DFT results

PBEsol predicts that spinel nickel indium sulfide (remark: not the ground state) has a formation enthalpy of -0.4 eV per atom.
PBEsol+D3(BJ) gives α-LiAlO2 in R-3m (+1% uniaxial strain along [0001]) a volume per atom of 8 Å³/atom. Measurements on unstrained LiAlO2 (P41212) find a volume of 10.43 Å³/atom (345 K, diffraction).